DFT results

V2O5 (space group I4/mmm) (at 8 GPa) was studied in PBEsol, where its volume per atom equals 14.4 Å³ per atom. Experiment gives V2O5 (Pmmn) at ambient pressure a volume of 12.80 Å³/atom (292 K, diffraction).
ordered In0.4Ga0.4Al0.2N (space group C222_1) (+1% uniaxial strain parallel to [010]) was studied in PBE, where its volume per atom equals 13.1 Å³ per atom.
Al5Ga3N8 (space group P-4) (-1.2% biaxial strain in the (100) plane) was studied in PET-OMat-S (machine-learned potential), where its volume per atom equals 10.9 Å³ per atom.
Within SCAN, SiPb (space group Pm-3m) is found to have a volume per atom of 23.2 Å³ per atom.